Nb5Te4 (space group I4/m) by r2SCAN meta-GGA -> volume 22 Å³ per atom [observed: volume = 21.63 Å³/atom (diffraction)]